Computed values

compound; space group; system; method; remark; theoretical bandgap [eV]; lab value
orthorhombic InGaO3; Cmc21; under uniaxial strain of -1.5% in the [100] direction; HSE06+D3(BJ); -; 3.49; unstrained InGaO3 (β-Ga2O3 type, C2/m): band gap = 3.3 eV (approximate)
H3BOF4; P-1; at 6 GPa; DD-r²SCANH; -; 14.97; -
CuAu-ordered In0.5Ga0.5P; -; under uniaxial strain of -1% in the [001] direction; DFT-PBEsol; -; 0.92; unstrained In0.5Ga0.5P (alloy, F-43m): band gap = 1.9 eV (295 K)
trigonal SrMgAg2In2; P-3m1; applied [1-100]–[0001] shear of +3%; r²SCAN+SOC; -; 0.00; -
SrZrN2; R-3m; -; DFT-HSE06; -; 1.15; -
orthorhombic AlB2N3; Imm2; at 4 gigapascals; MN15; -; 6.09; -
CdHg4SeTe4; R3m; +1.5% biaxial strain in the (11-20) plane; DFT-HSE06; -; 0.00; -
LiNbO3-type magnesium titanium trioxide; R3c; under uniaxial strain of -1% in the [0001] direction; DFT-HSE06; -; 5.05; unstrained MgTiO3 (R-3): band gap = 3.7 eV (298 K)
L12 Fe3Pt; Pm-3m; +1.2% biaxial strain in the (110) plane; LDA (VWN); -; 0.00; -
trigonal Li3LaBi2; P-3m1; -; LC-ωPBE; -; 3.90; -
tetragonal In2GaP2Sb; I-4m2; at 0.5 gigapascals; GW (G0W0@HSE06); -; 0.99; -
rhombohedral ordered In0.5Ga0.5P0.25As0.75; R3m; biaxially strained by +2% in the (10-10) plane; DFT-r2SCAN; doubtful: the gap is so narrow that the bands may be crossed or inverted; 0.04; -
BaAs2P; C2/m; -; DFT-HSE06; -; 0.99; -
trigonal ordered InP0.5As0.25Sb0.25; P3m1; biaxially strained by -3% in the (0001) plane; r²SCANh+SOC; -; 0.47; -
orthorhombic ScIn3O6; Pmn21; -; evGW0@r²SCAN; -; 2.78; -
trigonal AcScTeO6; P312; -; DFT-HSE06; -; 4.79; -